First-principles data

PBEsol run on orthorhombic La2Cu2AlInGa4 [Pmm2], (100) in-plane biaxial strain of -0.75% finished: density of states N(E) averaged over approximately EF ± 0.2 eV = 0.279 states/eV per atom, ΔE vs. the undeformed cell = 1.243 meV/atom, average in-plane normal stress (+ tensile, − compressive) = -1.348 GPa
MACE-MPA-0 (machine-learned potential) run on tetragonal LaCoSnN [P4/nmm] finished: G_VRH = 33.89 GPa, Hill-averaged Young's modulus = 91.05 GPa, single-crystal elastic constant C11 = 123.6 GPa, single-crystal elastic constant C12 = 69.23 GPa, single-crystal elastic constant C13 = 89.71 GPa, single-crystal elastic constant C33 = 138.4 GPa
N12 run on CAsF5N2OTe2 [P21/c] finished: effective mass of electrons = 3.89 m₀
r2SCAN run on L12 NpGa3 finished: net magnetic moment μ = 0.0 μB per atom
PBEsol+SOC run on Pd9NiAg2 [P4/mmm] (remark: doubtful: the k-mesh, or the interpolation on it, may be too coarse) finished: highest spin moment of any atom = 0.794 μ_B
PBEsol+SOC run on tetragonal Ag2Cu2O3 [I4_1/amd] (remark: doubtful) finished: density of states N(E) averaged over approximately EF ± 0.4 eV = 0.431 states/eV per atom, highest spin moment of any atom = 0.145 μ_B
r2SCAN run on monoclinic Zn2In2As2SeS [Pm], shear strain of +1.12% between the [100] and [010] directions finished: theoretical direct gap Eg,dir = 0.544 eV
MACE-MPA-0 (machine-learned potential) run on orthorhombic InAl3As4 [Cmmm] finished: total energy with respect to the I4/mmm-ordered phase = -19.03 meV/atom
PET-OMat-S (machine-learned potential) run on VAu2 [Immm] (remark: not the ground state; doubtful: it relaxed to a cell whose proportions differ from the given one's by over 8%) finished: average volume per atom = 17 A^3/atom [measured: VAu2 (Cmcm): volume = 15.93 Å³/atom (diffraction)]
RS-DDH run on 4H-germanium carbide, uniaxial strain ∥ [0001]: -4.5% finished: theoretical direct gap Eg,dir = 3.484 eV
PBEsol run on tetragonal AgInPb5 [P4/mmm] finished: density of states N(E) averaged over approximately EF ± 0.2 eV = 0.505 states/eV per atom
PBEsol+DMFT run on orthorhombic Mg4CuS5 [Immm] finished: largest long-lived d-shell local moment in the paramagnetic state = 0.018 μ_B, largest instantaneous d-electron local moment = 0.313 μ_B, quasiparticle mass enhancement 1/Z = 1.002
LDA run on triclinic Sc2Si4O11 [P-1] finished: average volume per atom = 14 A^3/atom
PET-MAD-S 1.6 (machine-learned potential) run on tetragonal BaMoO4 (barium molybdate(VI)) [I4_1/a], 16 GPa finished: G_VRH = 18.54 GPa, Hill-averaged Young's modulus = 52.93 GPa, single-crystal elastic constant C11 = 166.5 GPa, single-crystal elastic constant C12 = 148.3 GPa, single-crystal elastic constant C13 = 95.99 GPa, single-crystal elastic constant C33 = 126.8 GPa
HSE06 run on CuAgCdGeSe2Te2 [P1], -1% uniaxial strain along [010] finished: theoretical direct gap Eg,dir = 0.702 eV
MS0 run on hexagonal HfNi6Ge6 [P6/mmm] finished: density of states N(E) averaged over approximately EF ± 0.4 eV = 0.570 states/eV per atom